DFT results

* Ga2AlN3 (space group Imm2): r2SCAN meta-GGA electronic part of the relative permittivity at the r²SCAN level 5.00
* cubic ordered Cd₀.₇₅Zn₀.₂₅S (space group P4̄3m, no. 215): r2SCAN meta-GGA electronic part of the relative permittivity at the r²SCAN level 5.51
* tetragonal K₈Tl₃MgNbO₃F₁₂ (space group I4mm, no. 107): r2SCAN meta-GGA electronic part of the relative permittivity at the r²SCAN level 2.67
* monoclinic Be₂GaGeSiN₅ (space group P2₁, no. 4): r2SCAN meta-GGA electronic part of the relative permittivity at the r²SCAN level 4.73
* monoclinic ordered ZnGeAs₀.₅P₁.₅ (space group C2, no. 5): r2SCAN meta-GGA electronic part of the relative permittivity at the r²SCAN level 11.15
* monoclinic Cu₂HgSiSeS₃ (space group Cm, no. 8): r2SCAN meta-GGA electronic part of the relative permittivity at the r²SCAN level 8.92
* monoclinic Mg₂CdTe₃ (space group Cc, no. 9): r2SCAN meta-GGA electronic part of the relative permittivity at the r²SCAN level 5.64
* Rb4Sr2ZrNbO7N (space group P1): r2SCAN meta-GGA electronic part of the relative permittivity at the r²SCAN level 3.06
* orthorhombic PoO(TeO₃) (space group Pca2₁, no. 29): r2SCAN meta-GGA electronic part of the relative permittivity at the r²SCAN level 5.62
* Rb4BaCaH8 (space group Pmna): r2SCAN meta-GGA electronic part of the relative permittivity at the r²SCAN level 2.80
* monoclinic Na₂ZrSnS₄ (space group P2/c, no. 13): r2SCAN meta-GGA electronic part of the relative permittivity at the r²SCAN level 8.05
* CuBe2GaTe4 (space group I-4): r2SCAN meta-GGA electronic part of the relative permittivity at the r²SCAN level 8.65
* hexagonal Ca₅V₃O₁₃ (space group P6̄, no. 174): r2SCAN meta-GGA electronic part of the relative permittivity at the r²SCAN level 3.38
* chalcopyrite silver gallium diselenide: r2SCAN meta-GGA electronic part of the relative permittivity at the r²SCAN level 7.76; vs observed: electronic permittivity 6.8 (chalcopyrite)
* CsAgHfSe2S (space group Pnma): r2SCAN meta-GGA electronic part of the relative permittivity at the r²SCAN level 6.21
* rutile germanium oxide: r2SCAN meta-GGA electronic part of the relative permittivity at the r²SCAN level 4.03; vs observed: electronic permittivity 4.4 (along c)
* Tl3Zn2Ta3O14 (space group R-3m): r2SCAN meta-GGA electronic part of the relative permittivity at the r²SCAN level 6.29
* trigonal HgCd₂F₆ (space group P3₁12, no. 151): r2SCAN meta-GGA electronic part of the relative permittivity at the r²SCAN level 2.87
* cubic Mg₁₃Ti₃O₁₄ (space group Pm3̄m, no. 221): r2SCAN meta-GGA electronic part of the relative permittivity at the r²SCAN level 5.25
* tetragonal Li₂PbGeS₄ (space group I4̄2m, no. 121): r2SCAN meta-GGA electronic part of the relative permittivity at the r²SCAN level 6.70
* tetragonal lanthanum copper oxyselenide (space group P4/nmm, no. 129): r2SCAN meta-GGA electronic part of the relative permittivity at the r²SCAN level 7.15
* tetragonal CuGaSiTe₄ (space group I4̄, no. 82): r2SCAN meta-GGA electronic part of the relative permittivity at the r²SCAN level 10.19
* tetragonal AcNbO₄ (space group I4₁/a, no. 88): r2SCAN meta-GGA electronic part of the relative permittivity at the r²SCAN level 4.02
* orthorhombic arsenic(III) oxide (space group Cmcm, no. 63): r2SCAN meta-GGA electronic part of the relative permittivity at the r²SCAN level 2.57
* rhombohedral ordered Ge₀.₈₇₅Si₀.₁₂₅ (space group R3m, no. 160): r2SCAN meta-GGA electronic part of the relative permittivity at the r²SCAN level 15.89
* rhombohedral ordered Hg₀.₂Cd₀.₈S (space group R3m, no. 160): r2SCAN meta-GGA electronic part of the relative permittivity at the r²SCAN level 6.19
* sodalite-type Sr₄Al₆WO₁₆ (space group I4̄3m, no. 217): r2SCAN meta-GGA electronic part of the relative permittivity at the r²SCAN level 2.61
* tetragonal NaBeAs (space group P4/nmm, no. 129): r2SCAN meta-GGA electronic part of the relative permittivity at the r²SCAN level 7.30
* monoclinic ordered AgAlTe₁.₅Se₀.₅ (space group C2, no. 5): r2SCAN meta-GGA electronic part of the relative permittivity at the r²SCAN level 7.27
* K12Hg2BiTe5 (space group R-3m): r2SCAN meta-GGA electronic part of the relative permittivity at the r²SCAN level 4.11
* monoclinic B₃ON₂F (space group Cc, no. 9): r2SCAN meta-GGA electronic part of the relative permittivity at the r²SCAN level 2.88
* Ba8Bi3AsSe2 (space group P21/m): r2SCAN meta-GGA electronic part of the relative permittivity at the r²SCAN level 8.38